Computed values

We ran DFT (PBEsol) on MgCdSSe [Pmm2] and found that its directionally averaged hole effective mass (harmonic mean) is 0.385 m_e. We ran PBE+D3(BJ) on a (010) slab of Hg3Se2Te [Imm2] (film thickness 6.8 Å) (remark: doubtful: it includes the strain energy of another functional's geometry) and found that its surface energy γ is 0.38 J/m^2. We ran DFT (PBEsol) on a (001) slab of baddeleyite-type TaNO (film thickness 5.1 Å) and found that its surface energy γ is 1.72 J/m^2. When a (110) slab of Cu4OSe [P-43m] (film thickness 6.6 Å) is calculated with DFT (PBE), the theoretical Eg is 0.61 eV. When ZrPbSi3Ge5 [Imm2] is calculated with DFT (PBEsol), the Zr–neighbour distance averaged over the 4 closest atoms is 2.656 Å. We ran MACE-MPA-0 (machine-learned potential) on a (010) slab of FeCoB [Pbcm] (film thickness 5.0 Å) and found that its surface energy γ is 3.17 J/m^2. We ran DFT (PBE) on a (111) slab of W3Ni [Pm-3m] (film thickness 11.2 Å) and found that its electronic density of states near the Fermi level (within about 0.2 eV) is 0.951 states/eV per atom. When Sn5GeSi2 [Cm] is calculated with SevenNet-l3i5 (machine-learned potential), the atomic volume is 29.9 Å3/atom. We ran PET-OMat-S (machine-learned potential) on a (10-10) slab of C14 Be2Fe [P63/mmc] (film thickness 3.6 Å) and found that its surface energy γ is 2.84 J/m^2. We ran HSE06@PBE on P substituting for As in CaMgAsBr [Pmm2] (1 in 8) and found that its theoretical largest Eg near the Fermi energy is 1.707 eV and its theoretical E_gap (HOMO-LUMO) is 1.707 eV. We ran DFT (PBEsol) on carbon-site sulfur (site 2 of 2) in Ta2NbC3 [C2/m] (on 1 of 15 sublattice sites) and found that its substitution energy E_sub is 0.91 eV. We ran DFT (PBEsol) on a (010) slab of MgZn2Se3 [Imm2] (film thickness 12.2 Å) and found that its valence band maximum below the vacuum level is 6.03 eV. We ran DFT (PBE) on FeNiHfTiO6 [R3] and found that its maximum site-projected spin moment is 3.460 μ_B. We ran MACE-MPA-0 (machine-learned potential) on a (010) slab of TiTaSi2 [Immm] (film thickness 6.8 Å) and found that its surface energy γ is 1.28 J/m^2. We ran DFT (PBE) on the (11-20) surface of 2H-CuScO2 [P63/mmc] (4.8 Å film) (remark: doubtful: it includes the strain energy of another functional's geometry) and found that its surface energy γ is 1.10 J/m^2. When neutral antisite gold on the magnesium sublattice in Au3Mg2 [P-3m1] (30-atom supercell, Mg-rich conditions) is calculated with DFT (PBE) (remark: doubtful: it includes the strain energy of another functional's geometry), the formation enthalpy is 1.57 eV. When Hf3VO8 [C222] is calculated with DFT-LDA, the atomic volume is 12.7 Å3/atom. When γ-molybdenum monocarbide is calculated with DFT (PBE), the electronic density of states near the Fermi level (within about 0.2 eV) is 0.212 states/eV per atom and the average Fermi velocity is 5.617 10⁵ m/s. When NbW2V3C3 [R3] is calculated with PET-OMat-S (machine-learned potential), the transverse elastic wave velocity in the polycrystal is 3.441 km/s and the elastic Debye temperature θD is 498.7 K. We ran MACE-MPA-0 (machine-learned potential) on sulfur-site arsenic in a sheet of gallium monosulfide (on 1 of 18 sublattice sites) and found that its substitution energy E_sub is 1.56 eV. When MoSSe [P3m1] is calculated with PBE+D3(BJ), the atomic volume is 18.4 Å3/atom. We ran RPBE on the (110) surface of HfNbC2 [P4/mmm] (9.1 Å film) and found that its theoretical Eg is 0.00 eV. When the (11-20) surface of LaY [P-6m2] (5.3 Å film) is calculated with DFT-LDA, the work function is 3.08 eV. When a (010) slab of Nb2WMo [Cmm2] (film thickness 4.6 Å) is calculated with DFT (PBEsol) (remark: doubtful: it includes the strain energy of another functional's geometry), the surface energy γ is 2.99 J/m^2. When a neutral bismuth-site vacancy in SnBiSbTe4 [C2/m] (42-atom supercell) is calculated with rVV10, the average nearest-neighbor outward relaxation at the defect site is -0.063 Å and the maximum atomic displacement in the host lattice is 0.264 Å. We ran LAK on boron-site germanium in CuBS2 [I-42d] (on 1 of 8 sublattice sites) (remark: doubtful: it includes the strain energy of another functional's geometry) and found that its substitution energy E_sub is 2.01 eV. When NaMnO2 (C2/m) is measured, the ordered moment is 2.92 μB (for Mn). We ran DFT (PBE) on sodium manganese(III) oxide [P2/c] and found that its maximum site-projected spin moment is 3.054 μ_B. When lead zirconate titanate 50/50 [P4mm] is calculated with DFT (PBE), the atomic volume is 14.2 Å3/atom. We ran DFT (PBE) on a (110) slab of RuFe [Pm-3m] (film thickness 6.3 Å) and found that its average nearest-neighbor distance ⟨dNN⟩ is 2.518 Å, its geometric slab thickness excluding atomic radii is 4.353 Å and its shortest nearest-neighbor distance is 2.467 Å. When Mo2CuNiAl8 [P4/mmm] is calculated with SevenNet-l3i5 (machine-learned potential), the formation energy per atom is -0.24 eV/atom. When a (110) slab of TiMoN [I41md] (film thickness 7.4 Å) is calculated with vdW-DF-C09, the work function is 3.22 eV. When a (11-20) slab of GaAl2PAs2 [P3m1] (film thickness 4.0 Å) is calculated with DFT (PBEsol), the theoretical Eg is 1.83 eV.